crystal & space group & system & experiment & functional & remark & computed energy band gap [eV] \\
\hline
Li2BaSiSTeSe2 & Cm & - & - & HSE & - & 2.52 \\
SiF4 & I-43m & - & - & vdW-DF2 & - & 7.32 \\
Pb$_2$CsF$_5$ & I4/mmm & - & - & DD-r2SCANH & - & 6.27 \\
ordered Cd$_{0.2}$Zn$_{0.8}$O & I4/mmm & -1% (001) biaxial strain & - & LDA & - & 0.00 \\
hexagonal NiSrO$_3$ & P6$_3$/mmc & under 6 GPa & - & revM06 & - & 4.99 \\
C$_{28}$H$_{16}$N$_2$ & C2/c & - & - & DD-RSH-CAM & - & 3.24 \\
ordered MoS$_{0.5}$Se$_{1.5}$ & P2$_1$/m & - & - & B3PW91 & - & 1.92 \\
VRbBr$_6$ & F$\bar{4}$3m & under uniaxial strain of +1.5% in the [001] direction & - & HSE & - & 1.33 \\
chalcopyrite AlCuSe$_2$ & I$\bar{4}$2d & - & band gap 2.67 eV (295 K) & HSE & - & 2.30 \\
stibnite Sb2S3 & Pnma & -1.5% uniaxial strain along [001] & unstrained Sb2S3 (orthorhombic, Pnma): band gap 1.72 eV (298 K, direct) & sX-LDA & - & 1.47 \\
Ag5Pt2 & I4/mmm & on the lattice of Ag5Cu2 & - & LDA & - & 0.00 \\
Ru$_2$CrY$_2$ & Immm & - & - & HSE12 & doubtful: it relaxed to a cell whose proportions differ from the given one's by over 8% & 0.00 \\
alpha-CF$_4$ & - & +0.5% (001) biaxial strain & - & GW (G0W0 from r2SCAN) & - & 14.62 \\
LaCa$_3$Se$_4$ & Cmmm & - & - & vdW-DF-cx & - & 0.00 \\
In$_6$S$_7$ & P2$_1$/m & - & band gap 0.64 eV (single crystal, electrical conductivity and Hall coefficient against temperature) & M08-SO & doubtful: the step to a band edge, which was taken from another method's bands, may not hold here & 2.70 \\
RuNaO$_3$ & P2$_1$/c & - & - & GGA-PBEsol & doubtful: the gap is so narrow that the bands may be crossed or inverted & 0.02 \\